Computed values

1. HfCuLa3S7 in #173: PBEsol energy of formation -1.83 eV per atom
2. In5AlAs2P4 in P1, -0.5% biaxial strain in the (010) plane: PBEsol hole mass (harmonic mean over directions) 0.169 m_e, energy relative to the unstrained cell 0.541 meV/atom, mean in-plane stress, positive in tension -0.551 GPa
3. CaHF in #215: PBEsol volume 13.2 Å³ per atom
4. Sn4AgAu2 in #166: PET-OMAD-S (machine-learned potential) elastic constant C44 15.22 GPa, Poisson's ratio (Hill average) 0.407, longitudinal speed of sound in a polycrystal 3.051 km/s, transverse speed of sound in a polycrystal 1.207 km/s, elastic Debye temperature 142.3 K
5. Ta3WB4 in Cm, Cm order: r²SCAN density of states within about 0.4 eV of the Fermi level 0.264 states/eV per atom
6. wurtzite InN in P63mc: r²SCAN lattice constant a 3.548 Å, lattice constant c 5.722 Å, density 6.861 g/cm³, mean distance to the nearest neighbour 2.161 Å, shortest distance from N to its first shell of neighbours 2.161 Å, longest distance from N to its first shell of neighbours 2.171 Å [lab value: a = 3.53, c = 5.7 Å (wurtzite, powder X-ray diffraction), density = 6.88 g/cm³ (hexagonal, 298 K)]
7. ordered HgGe0.5Si0.5P2 in #82: MS2 (remark: doubtful: it includes the strain energy of another functional's geometry) energy of formation -0.01 eV per atom
8. ordered CdS0.25Se0.5Te0.25 in #121: HSE06 calculated smallest direct gap 1.523 eV